DFT results

wurtzite manganous oxide in P6_3mc, spins alternating (0001) planes by GGA-PBEsol (remark: doubtful) => density of states within about 0.4 eV of the Fermi energy 0.086 states/eV per atom
trigonal Ga3InSb2N6 in P3m1 by GGA-PBEsol => density of states within about 0.4 eV of the Fermi energy 0.170 states/eV per atom
orthorhombic ordered Ga0.2Al0.8P in Imm2, at 0.5 GPa by GGA-PBEsol => lowest zone-center optical phonon frequency (negative if imaginary) 88.22 cm-1, ε_∞ (isotropic average) 8.741, directionally averaged long-wavelength refractive index 2.957
α-caesium chloride in Pm-3m by MS2 => cell volume per atom 35.6 Å^3/atom; vs observed: volume = 34.84 Å³/atom (diffraction)